Task: estimate the DFT-PBEsol result for a two-dimensional crystal of PtSSe (+2.4% in-plane biaxial strain) (remark: doubtful).
Answer: electron affinity 4.65 eV

Task: estimate the PET-OMAD-S (machine-learned potential) result for WSbBi in Pmn21, No. 31 (remark: doubtful: it relaxed to a cell whose proportions differ from the given one's by over 8%).
Answer: G_Hill 48.78 GPa and Young's modulus E in the Hill approximation 126.5 GPa

Experimentally, unstrained K2NaScF6 (Fm-3m) has a volume of 15.20 Å³/atom (diffraction).
Q: What does PET-OMat-S (machine-learned potential) give for K2NaScF6 in P4/mmm, No. 123 (biaxial ε∥ = -0.8%, (110) plane)?
A: The atomic volume is 15.9 Å³ per atom.

Task: estimate the DFT (LDA) result for TiMoSe2Te2 in Pm.
Answer: E_form -0.58 eV atom⁻¹

Task: estimate the DFT-PBEsol result for PbCdSSe in R3m (+2% uniaxial strain along [0001], other dimensions held).
Answer: calculated band gap 0.55 eV

Q: What does rev-vdW-DF2 give for PdRuCo8 in P2/m, No. 10 (-3% biaxial strain parallel to (010), zero out-of-plane strain)?
A: The DOS near EF (about ±0.2 eV) is 1.340 states/eV per atom, the spin polarization near EF is -25.08 % and the largest on-site spin moment is 1.559 μ_B.

Task: estimate the DFT-PBEsol result for Nb2MoO6 in P42/mnm, No. 136 (uniaxial strain ∥ [001]: -2.25%).
Answer: atomic volume 11.3 Å³ per atom

Task: estimate the PET-OMat-S (machine-learned potential) result for Ru3Co in Imm2, No. 44 (uniaxial strain ∥ [010]: -3%).
Answer: atomic volume 12.9 Å³ per atom

Experiment gives Al (Fm-3m) a volume of 16.41 Å³/atom (diffraction).
Q: What does DFT-PBEsol give for hcp Al?
A: The atomic volume is 16.3 Å³ per atom.

Task: estimate the r²SCAN+rVV10 result for PtCuCo in F-43m, No. 216.
Answer: DOS near EF (about ±0.2 eV) 1.020 states/eV per atom, mean Fermi velocity ⟨vF⟩ 2.838 10⁵ m/s, spin polarization near EF -74.09 % and largest on-site spin moment 2.222 μ_B

Task: estimate the rVV10 result for BiBr in C2/m, No. 12.
Answer: calculated band gap 0.29 eV

Task: estimate the MACE-MPA-0 (machine-learned potential) result for ZnBi2O6 in Pmn21, No. 31 (uniaxial strain ∥ [010]: +1.2%).
Answer: atomic volume 14.2 Å³ per atom

Q: What does DFT-r2SCAN give for VBC in P-6m2, No. 187 (at the lattice parameters of MoBC) (remark: doubtful: it relaxed to a cell whose proportions differ from the given one's by over 8%)?
A: The DOS near EF (about ±0.2 eV) is 0.493 states/eV per atom and the mean Fermi velocity ⟨vF⟩ is 3.660 10⁵ m/s.

Q: What does DFT-PBE give for HfTiNbN3 in I4mm, No. 107 (remark: doubtful)?
A: The Drude plasma energy ħω_p along the c axis is 2.120 eV and the ρ0λ along c is 57.49 10⁻¹⁶ Ω m².

Q: What does SevenNet-l3i5 (machine-learned potential) give for Ce2NiSi3 in P-6m2 (+1.5% uniaxial strain along [11-20])?
A: The E_strain is 1.307 meV atom⁻¹ and the σ (uniaxial, tension positive) is 1.462 GPa.

In the lab, Fe4N (P-43m) shows a volume of 10.89 Å³/atom (diffraction).
Q: What does DFT-PBEsol give for Fe4N in Pm-3m (spins ferromagnetic)?
A: The atomic volume is 10.1 Å³ per atom.